TaNb2VO10 (space group P-4), neutral Ta-on-Nb antisite, 28-atom cell | AM05 | calculated widest band gap in the vicinity of the Fermi level 2.115 eV | calculated HOMO-LUMO energy gap ΔE$_{HL}$ 2.115 eV
Ge9Si5 (space group Cm) | DFT (LDA) (remark: doubtful) | calculated widest band gap in the vicinity of the Fermi level 0.553 eV | calculated HOMO-LUMO energy gap ΔE$_{HL}$ 0.553 eV
Ge$_{3}$Si$_{3}$N$_{8}$ (space group C2, #5), Nb$_{\mathrm{Ge}}$ (site 1 of 2), 1 in 6 | PBEsol0 | calculated widest band gap in the vicinity of the Fermi level 2.149 eV | calculated HOMO-LUMO energy gap ΔE$_{HL}$ 2.147 eV | net spin magnetization integrated over the cell 1 μB | maximum spin magnetic moment on a single atom 0.710 μB
HgCd$_{2}$S$_{3}$ (space group P3m1, #156), V$_{\mathrm{S}}^{0}$ (site 6 of 6), 36-atom cell | PBE0@PBE | calculated widest band gap in the vicinity of the Fermi level 1.977 eV | calculated HOMO-LUMO energy gap ΔE$_{HL}$ 1.977 eV
SiGe (space group C2/m, #12), under -1% of biaxial strain in the (11-20) plane ({110} on the underlying cubic axes) | DFT (PBE) | calculated widest band gap in the vicinity of the Fermi level 0.355 eV | calculated HOMO-LUMO energy gap ΔE$_{HL}$ 0.355 eV; vs experiment: Si0.5Ge0.5 (alloy, amorphous): optical gap = 1.45 eV (film, hydrogenated a-Si,Ge:H, about 50 at.% Ge, glow discharge, Tauc plot)
GaSc$_{5}$N$_{6}$ (space group P$\bar{3}$m1, #164), Hf$_{\mathrm{Sc}}$ (site 3 of 3), 1 in 20 | DFT (r2SCAN) | calculated widest band gap in the vicinity of the Fermi level 0.581 eV | calculated HOMO-LUMO energy gap ΔE$_{HL}$ 0.000 eV
GeSi$_{2}$N$_{4}$ (space group Cc, #9), V$_{\mathrm{Si}}^{0}$ (site 1 of 2), 28-atom cell | RPBE+D3 | calculated widest band gap in the vicinity of the Fermi level 2.189 eV | calculated HOMO-LUMO energy gap ΔE$_{HL}$ 0.020 eV
Zn$_{3}$CdS$_{2}$Se$_{2}$ (space group Cm, #8), V$_{\mathrm{S}}^{0}$ (next to 3 Cd and 1 Zn), under +2.4% of biaxial strain in the (11-20) plane (on the ordered crystal's own axes), 32-atom cell | r2SCAN+D4 | calculated widest band gap in the vicinity of the Fermi level 1.518 eV | calculated HOMO-LUMO energy gap ΔE$_{HL}$ 1.518 eV
Zn$_{2}$SSe (space group P$\bar{4}$m2, #115), V$_{\mathrm{Zn}}^{0}$, 32-atom cell | PBE+D3 (remark: doubtful: the moment doesn't fit the electron count, so bands are partly filled on this k-mesh) | calculated widest band gap in the vicinity of the Fermi level 1.890 eV | calculated HOMO-LUMO energy gap ΔE$_{HL}$ 0.000 eV
SiC$_{7}$ (space group P$\bar{4}$2m, #111), H$_{\mathrm{C}}$ (site 1 of 3), under +0.8% of biaxial strain in the (001) plane, 1 in 28 | DFT (PBE) | calculated widest band gap in the vicinity of the Fermi level 1.567 eV | calculated HOMO-LUMO energy gap ΔE$_{HL}$ 0.000 eV
rutile (TiO$_{2}$), In$_{\mathrm{Ti}}$, 25% In | DFT (PBEsol) (remark: doubtful: the moment doesn't fit the electron count, so bands are partly filled on this k-mesh) | calculated widest band gap in the vicinity of the Fermi level 1.996 eV | calculated HOMO-LUMO energy gap ΔE$_{HL}$ 0.000 eV; vs experiment: undoped TiO2 (rutile, P42/mnm): band gap = 3.03 eV
WK$_{2}$O$_{4}$ (space group C2/m, #12) | DFT (PBEsol) | calculated widest band gap in the vicinity of the Fermi level 4.571 eV | calculated HOMO-LUMO energy gap ΔE$_{HL}$ 4.571 eV
ScPb2NbO6 (space group Amm2), neutral Nb interstitial, 30-atom cell | DFT (PBE) (remark: doubtful: the moment doesn't fit the electron count, so bands are partly filled on this k-mesh) | calculated widest band gap in the vicinity of the Fermi level 0.304 eV | calculated HOMO-LUMO energy gap ΔE$_{HL}$ 0.000 eV; vs experiment: undoped ScPb2NbO6 (alloy, Pm-3m): band gap = 3.2 eV (optical absorption edge)
Cd$_{3}$S$_{2}$Se (space group P3m1, #156), V$_{\mathrm{S}}^{0}$ (site 1 of 2), 54-atom cell | DFT (LDA) | calculated widest band gap in the vicinity of the Fermi level 0.965 eV | calculated HOMO-LUMO energy gap ΔE$_{HL}$ 0.965 eV
B3 ZnO, V$_{\mathrm{Zn}}^{0}$, 32-atom cell | DFT (PBEsol) (remark: doubtful: the moment doesn't fit the electron count, so bands are partly filled on this k-mesh) | calculated widest band gap in the vicinity of the Fermi level 0.911 eV | calculated HOMO-LUMO energy gap ΔE$_{HL}$ 0.000 eV; vs experiment: undoped ZnO (zinc blende, F-43m): band gap = 3.27 eV
InSc$_{6}$N$_{7}$ (space group C2/m, #12), In$_{\mathrm{Sc}}^{0}$ (site 3 of 3), 28-atom cell | hybrid DFT (HSE06) | calculated widest band gap in the vicinity of the Fermi level 1.767 eV | calculated HOMO-LUMO energy gap ΔE$_{HL}$ 1.767 eV